Simulation summary

DD-r2SCANH with spin-orbit coupling gives Ba2HgS5 (space group Pnma) (on the r2SCAN+rVV10 structure) a computed E_g^dir of 3.21 eV. BLYP predicts that ClNa3O4W (space group P4/nmm, No. 129) has a cell volume per atom of 17.8 Å3/atom. Measurements on ClNa3O4W (P4/nmm) find a volume of 16.83 Å³/atom (293 K, diffraction). diffusion Monte Carlo predicts that BeSO4 (space group I-4) (on the r2SCAN structure) has a cohesive energy per atom of 4.89 eV per atom. rVV10 gives B4C (space group Cm) (remark: in the model cell's axes, which needn't be the real crystal's) a C11 of 502 GPa, a C12 of 92.2 GPa, a C13 of 90.6 GPa, a C33 of 548 GPa, a C44 of 208 GPa and a C66 of 187 GPa.